Simulation summary

| Formula | Space group | Method | Volume [Å³ per atom] | experimental value |
|---|---|---|---|---|
| Cu5Pt3Co4 | Pmm2 | DFT-PBE | 12.8 | - |
| chalcopyrite-type zinc tin antimonide | - | DFT (LDA) | 30.2 | - |
| L12 Co3Ta | - | PET-MAD-S 1.6 (machine-learned potential) | 11.7 | volume 12.36 Å³/atom (diffraction) |
| cubic zirconium(III) nitride | - | DFT-PBEsol | 11.8 | volume 11.99 Å³/atom (diffraction) |